face-centered cubic Al by SCAN → mean density of states in a window of roughly ±0.4 eV centred on E_F 0.396 states/eV per atom, direction-averaged ω_p 12.54 eV, product of resistivity and electron mean free path, averaged over directions 5.031 10⁻¹⁶ Ω m² [experimental value: plasma energy 12.3 eV (Drude fit to optical data), product of resistivity and mean free path 7.6 10⁻¹⁶ Ω m² (single crystal, by Fuchs' model, residual resistivity against thickness)]
HfTa2NbC4 [Cmmm], Zr substituting for Ta, 25% Zr by BLYP → mean density of states in a window of roughly ±0.4 eV centred on E_F 0.308 states/eV per atom